First-principles data

Task: estimate the r²SCANh result for Hf3ON3 (I-43m).
Answer: atomic volume 13.2 Å3/atom

Q: What does r2SCAN give for BeTiN2 (Pna2_1, no. 33)?
A: The atomic volume is 9.7 Å3/atom.

Q: What does r2SCAN give for Sr3Ir2O8 (P-6, no. 174)?
A: The atomic volume is 14.2 Å3/atom.

Task: estimate the r2SCAN result for Bi8TiF6 (P2_1/m, no. 11).
Answer: atomic volume 26.4 Å3/atom

Task: estimate the r²SCAN+rVV10 result for Mo3Sb5Te2 (I4/mmm).
Answer: atomic volume 22.1 Å3/atom

Q: What does r2SCAN give for LuMgF5 (P2_1/c, no. 14)?
A: The atomic volume is 12.5 Å3/atom.

Q: What does r2SCAN give for zinc phosphide (Zn3P2) (I-42d, no. 122)?
A: The atomic volume is 18.1 Å3/atom.
In experiments on Zn3P2 (P42/nmc), the volume is 18.59 Å³/atom (diffraction).

Q: What does r²SCAN+rVV10 give for KBa2SnBiH2(CN2) (P3m1, no. 156)?
A: The atomic volume is 25.8 Å3/atom.